hexagonal Ge (germanium) (space group P-62m) by PET-OMAD-S (machine-learned potential) (remark: doubtful: it relaxed to a cell whose proportions differ from the given one's by over 8%) → atomic volume 18.3 A^3/atom [measured: Ge (Fd-3m): volume = 22.63 Å³/atom (298 K, diffraction)]
CsLiMnTe2 (space group I-4m2) by PET-OMat-S (machine-learned potential) (remark: not the ground state) → atomic volume 33.5 A^3/atom
tetragonal Al4Ir6VTa (space group I4/mmm), uniaxial strain ∥ [001]: -1.2% by PBEsol → atomic volume 13.7 A^3/atom
hexagonal Au2Ba (space group P6/mmm) by PET-OMat-S (machine-learned potential) → atomic volume 29.4 A^3/atom [measured: volume = 27.44 Å³/atom (diffraction)]
CsCdP (space group P4/nmm) by PBEsol+D3(BJ) → atomic volume 26.7 A^3/atom
NaGaSn (space group P63/mmc) by PBEsol → atomic volume 27.1 A^3/atom
rhombohedral NiCo2Ge2 (space group R3m), uniaxial strain ∥ [11-20]: +1.6% by PBEsol → atomic volume 11.7 A^3/atom
cubic Ag4PdCa (space group F-43m), -1% biaxial strain parallel to (111) by PBEsol → atomic volume 18.4 A^3/atom
orthorhombic Fr2AsP2 (space group Fmmm) by HSE06 → atomic volume 39.8 A^3/atom
hexagonal Sc2TeSe (space group P63/mmc) by PET-OMat-S (machine-learned potential) → atomic volume 22.8 A^3/atom
cubic In2Ni (space group Fm-3m), +2% biaxial strain parallel to (001) by vdW-DF3-opt1 → atomic volume 19.7 A^3/atom
orthorhombic LiAg5 (space group Pmmm) by PBEsol → atomic volume 16.3 A^3/atom
rhombohedral GaMn3Hf2 (space group R-3m), +1% biaxial strain parallel to (0001) by LDA → atomic volume 13.8 A^3/atom
trigonal Zn5Hg3S5Se3 (space group P3m1), +1.2% biaxial strain parallel to (0001) by r²SCAN → atomic volume 23.4 A^3/atom
wakefieldite (yttrium orthovanadate) by PET-OMAD-S (machine-learned potential) → atomic volume 13.1 A^3/atom [measured: volume = 13.28 Å³/atom (diffraction)]
tetragonal Cu4HfY (space group P4/mmm) by rev-vdW-DF2 → atomic volume 16.1 A^3/atom